DFT results

Al4SeS5 (space group P1) was studied in PBEsol, where its theoretical energy band gap equals 2.76 eV. trigonal Mg₃Mn₃Se₄Te₂ (space group P3m1, #156) was studied in PET-OMat-S (machine-learned potential) (remark: not the ground state), where its incompressibility equals 41 GPa. orthorhombic HfNbN₂ (space group Pmm2, #25) was studied in HSE06, where its theoretical energy band gap equals 0.00 eV. tetragonal K₂NaNbO₄ (space group I4̄, #82) was studied in RS-DDH, where its theoretical min. direct gap equals 7.226 eV. monoclinic SbSAt (space group P2₁/m, #11) was studied in HLE16, where its average high-frequency dielectric constant equals 6.994 and its long-wavelength index of refraction (isotropic average) equals 2.644. Within r2SCAN, orthorhombic LaNi₃Rh₂ (space group Cmmm, #65) is found to have an intrinsic resistivity at 300 K of 25.9 μΩ·cm. MgZr3N (space group Pmmm) (-1.2% biaxial strain in the (100) plane) was studied in PBEsol (remark: without LO-TO splitting), where its highest phonon wavenumber at q = 0 (without LO–TO splitting) equals 610 cm-1. Within PBEsol, hexagonal Ta₄AuSiC₂ (space group P6̄m2, #187) (remark: without LO-TO splitting) is found to have a highest phonon wavenumber at q = 0 (without LO–TO splitting) of 669 cm-1. Within PBEsol, trigonal SrZnAsH (space group P3m1, #156) (remark: doubtful) is found to have an average high-frequency dielectric constant of 10.76 and a long-wavelength index of refraction (isotropic average) of 3.281. tetragonal Ca₂CuAl₇ (space group P4mm, #99) was studied in HSE06, where its theoretical energy band gap equals 0.00 eV. tetragonal SrAl₂S₄ (space group I422, #97) was studied in PET-OMAD-S (machine-learned potential), where its Hill-averaged shear modulus GH equals 23.27 GPa, its Young's modulus (Voigt–Reuss–Hill average) equals 58.29 GPa, its elastic modulus C11 equals 60.38 GPa, its elastic modulus C12 equals 22.26 GPa, its elastic modulus C13 equals 20.59 GPa and its elastic modulus C33 equals 119.4 GPa. hexagonal Ta₂WReP₄ (space group P6̄m2, #187) was studied in r2SCAN, where its enthalpy of formation equals -0.63 eV/atom. Within HSE06, orthorhombic TaW₅ (space group Cmmm, #65) is found to have an enthalpy of formation of -0.08 eV/atom. Within PET-MAD-S 1.6 (machine-learned potential), TaNbN2 (space group Pmm2) is found to have a Hill-averaged shear modulus GH of 225.2 GPa, a Young's modulus (Voigt–Reuss–Hill average) of 535.3 GPa, a Poisson's ratio from the Hill-averaged bulk and shear moduli of 0.189, a polycrystalline P-wave velocity of 7.124 km/s, a polycrystalline transverse sound velocity of 4.414 km/s and a θD from elastic constants of 654.7 K. Within r2SCAN+SOC, ZrIr2Zn (space group P4/mmm) is found to have a mean atomic volume of 15.5 A^3/atom. tetragonal In₅Ga₂P₇ (space group I4̄m2, #119) was studied in PBEsol+D3(BJ), where its theoretical min. direct gap equals 0.780 eV. Within MACE-MPA-0 (machine-learned potential), VAu2 (space group Cmcm) is found to have a mean atomic volume of 16.7 A^3/atom. As measured, it has a volume of 15.93 Å³/atom (diffraction). Within vdW-DF-C09, Na2NiZnO4 (space group P2/m) (-2.4% uniaxial strain along [100]) is found to have a D(E) averaged from about 0.2 eV below to about 0.2 eV above EF of 0.349 states/eV per atom. open-framework Si (Si24) (space group Cmcm) (+3.38% shear strain between [010] and [001]) was studied in SevenNet-0 (machine-learned potential) (remark: without LO-TO splitting), where its highest phonon wavenumber at q = 0 (without LO–TO splitting) equals 430 cm-1. Experimentally, unstrained Si (diamond cubic, Fd-3m) has a highest zone-centre phonon of 520 cm⁻¹ (single crystal, micro-Raman). Within MACE-MPA-0 (machine-learned potential), HfGe (space group Cmcm) is found to have an enthalpy of formation of -0.66 eV/atom. Within r2SCAN, trigonal Ru₂Al₃ (space group P3̄m1, #164) is found to have an enthalpy of formation of -0.49 eV/atom. Within MACE-MPA-0 (machine-learned potential), rhombohedral Y₂Ru₃Cu (space group R3̄m, #166) is found to have an enthalpy of formation of -0.28 eV/atom. trigonal HgZn₃S₂Te₂ (space group P3m1, #156) was studied in SG4, where its lowest Γ-point phonon frequency excluding acoustic modes (imaginary reported as negative) equals 13.00 cm-1. orthorhombic Hf₂Sn (space group Cmmm, #65) (+2% biaxial strain in the (100) plane) was studied in r2SCAN+rVV10, where its D(E) averaged from about 0.2 eV below to about 0.2 eV above EF equals 0.643 states/eV per atom, its elastic strain energy equals 7.321 meV atom⁻¹ and its mean biaxial stress (tension positive) equals 2.654 GPa. OsAlO4 (space group P21/c) was studied in PBEsol, where its D(E) averaged from about 0.4 eV below to about 0.4 eV above EF equals 0.523 states/eV per atom, its spin polarisation in the vicinity of the Fermi level equals -17.69 % and its largest local spin magnetic moment μ_spin equals 0.330 μB. Within HSE06, hexagonal SrMgAl₄ (space group P6/mmm, #191) (+2% uniaxial strain along [11-20], other dimensions held) is found to have a theoretical energy band gap of 0.00 eV. rhombohedral SbAlSe₃ (space group R3m, #160) was studied in MACE-MPA-0+D3(BJ) (machine-learned potential) (remark: without LO-TO splitting), where its highest phonon wavenumber at q = 0 (without LO–TO splitting) equals 304 cm-1. SrFe2S4 (space group I4/m) (on the lattice of BaFe2S4) was studied in HSE03, where its theoretical min. direct gap equals 2.592 eV and its largest local spin magnetic moment μ_spin equals 3.680 μB. Within PBEsol+D3, monoclinic K₄H₂ClBr (space group P2/m, #10) (+3% biaxial strain in the (001) plane) is found to have a mean atomic volume of 28.3 A^3/atom. cubic AlB₃N₄ (space group P4̄3m, #215) (+1.5% uniaxial strain along [111]) was studied in PBEsol, where its lowest Γ-point phonon frequency excluding acoustic modes (imaginary reported as negative) equals 452.0 cm-1, its directionally averaged lattice thermal conductivity κL at 300 K equals 125.1 W/m·K, its κL (⊥ c, 300 K) equals 126.7 W/m·K, its c-axis lattice thermal conductivity at 300 K equals 121.9 W/m·K and its isotopically pure lattice thermal conductivity κ_pure at 300 K, averaged over x, y and z equals 131.6 W/m·K. Within HSE06, orthorhombic Pd₅Li (space group Cmmm, #65) is found to have a lowest Γ-point phonon frequency excluding acoustic modes (imaginary reported as negative) of 114.7 cm-1. triclinic AgCuCdSnSeS₃ (space group P1, #1) was studied in HISS, where its mean atomic volume equals 23.6 A^3/atom.